Simulation summary

(1 0 0)-oriented tetragonal SrTiO3 surface (space group I4/mcm, tetragonal), 8.2 Å film / GGA-PBEsol / electron affinity 3.76 eV; vs measured: SrTiO3 (perovskite, Pm-3m): electron affinity = 4.1 eV (single crystal)
hcp Ni (space group P63/mmc) / GGA-PBEsol / density of states within about 0.2 eV of the Fermi level 2.063 states/eV per atom / spin polarisation near the Fermi level -83.13 % / largest spin moment on one atom 0.678 μB; vs measured: Ni (Fm-3m): ordered moment = 0.62 μB (for Ni, neutron scattering)
CaCl2 (calcium chloride) (space group R-3m, rhombohedral), two-dimensional crystal, 5 layers / HSE06@PBE / calculated band gap 7.00 eV; vs measured: bulk CaCl2 (Pnnm): band gap = 10.5 eV (single crystal, XPS and quantum yield)
Pb3Cd3SeS2Te3 (space group Cm, monoclinic) / RPBE / formation energy -0.43 eV per atom
Sn2Pt2Se5S3, sheet / HSE (remark: doubtful: it includes the strain energy of another functional's geometry) / energy of mixing from SnPtS4 and SnPtSe4 as such sheets 19.18 meV/atom
LiOsO3 (space group R-3c), (11-20) surface, 5.1 Å film / r²SCAN / calculated band gap 0.00 eV
LuTlPI, point defect S_{I} in a sheet, 25% S / GGA-PBEsol / height between the outermost atoms 5.170 Å / mean distance from the doped site to its 3 nearest neighbours 2.586 Å / change in area per atom -0.574 %
(1 1 0)-oriented ordered Zr0.5Ti0.5O2 surface (space group Pmc21, orthorhombic), 10.7 Å film / GGA-PBEsol / mean distance to the nearest neighbour 1.876 Å / distance between the film's outermost nuclei 9.335 Å / shortest distance between two atoms 1.788 Å
Ni4AlAs3 (space group P-6m2), Sn substituting for Al, 1 in 4 / GGA-PBEsol / substitution energy 0.46 eV
β-Sn3N4 (space group P63/m), Al substituting for Sn, 1 in 12 / r²SCAN (remark: doubtful) / substitution energy -1.75 eV
BaSrZrTiO6 (space group F-43m, cubic) / r²SCAN / formation energy -3.50 eV per atom
ordered Sc0.5In0.5N (space group C2/m, monoclinic) / GGA-PBE / lattice constant a 16.88 Å / lattice constant b 3.259 Å / lattice constant c 5.647 Å
ZnSe (zinc selenide), film with its surfaces parallel to the (110) planes, about 12 Å thick, with Te for the outermost Se / HSE06@PBE / calculated band gap 2.27 eV
(10-10)-oriented alpha-AgGaO2 surface (space group R-3m, rhombohedral), 5.2 Å film / SevenNet-0 (machine-learned potential) / surface energy 0.93 J/m²
GaCCl (space group P-3m1), neutral Ga interstitial, 24-atom cell / rev-vdW-DF2 / density of states within about 0.4 eV of the Fermi level 0.146 states/eV per atom
LaBC (space group I4mm), (100) surface, 9.9 Å film / LDA+SOC / ionization energy 2.42 eV
NbSe2 (niobium selenide) (space group P63/mmc, hexagonal) / revTPSS (remark: doubtful) / density of states within about 0.4 eV of the Fermi level 0.690 states/eV per atom
ordered Cs0.25K0.5Na0.25 (space group P4/mmm, tetragonal) / WC / density of states within about 0.4 eV of the Fermi level 0.850 states/eV per atom
zinc-blende CdSe (space group F-43m), (110) surface, 6.6 Å film / GGA-PBE / ionization energy 5.64 eV; vs measured: CdSe (phase not stated): ionisation energy = 6.62 eV (single crystal, (110) face, 1x1 surface)
VSe2 (vanadium selenide) (space group P-3m1, trigonal), two-dimensional crystal, 1 layer / LDA / work function 5.27 eV; vs measured: VSe2 (P-3m1): work function = 5 eV (film, 1 layer, 300 K, synchrotron photoemission)
ZnO (zinc oxide), (10-10)-oriented surface, 5.7 Å film / HSE06@PBE / ionization energy 7.40 eV; vs measured: ionisation energy = 7.82 eV ((10-10) face)
TiV4Si3 (titanium vanadium silicide) (space group I4/mcm, tetragonal), (1 0 1)-oriented surface, 8.5 Å film / GGA-PBE / surface energy 2.05 J/m²
NaNO2 (space group Imm2), (010) surface, 8.1 Å film / GGA-PBEsol / ionization energy 6.20 eV
(0 0 1)-oriented rock-salt SnAs surface, 14.3 Å film / WC (remark: doubtful) / surface energy 0.53 J/m²
BN (space group Fmm2, orthorhombic), two-dimensional crystal, 4 layers / GGA-PBE / electron affinity 1.97 eV; vs measured: BN (cubic, F-43m): electron affinity = -0.3 eV
Hf4ZrTi2IrSi8 (space group Pm, monoclinic) / PET-OMat-S (machine-learned potential) / bulk modulus 151 GPa
Nb4C3 (niobium carbide) (space group R-3m, rhombohedral), (11-20)-oriented surface, 7.8 Å film / GGA-PBEsol / work function 3.71 eV
Mo-Pt-Al compound Mo6PtAl (space group Pm-3, cubic) / GGA-PBE / density of states within about 0.4 eV of the Fermi level 0.666 states/eV per atom
Nb-Mn compound NbMn (space group Cmmm, orthorhombic), (0 1 0)-oriented surface, 11.1 Å film / LDA (remark: doubtful: it includes the strain energy of another functional's geometry) / surface energy 2.55 J/m²
PtS (space group P42/mmc), (101) surface, 15.1 Å film / r²SCAN / calculated band gap 0.65 eV; vs measured: PtS (tetragonal, B17, P42/mmc): band gap = 0.64 eV (polycrystal, thermal gap, p-type)
Hf2ZrC3 (hafnium zirconium carbide) (space group C2/m, monoclinic) / GGA-PBEsol / formation energy -1.00 eV per atom
rock-salt GdN / r²SCAN / magnetic moment 3.50 μB per atom; vs measured: saturation moment per atom = 3.5 μB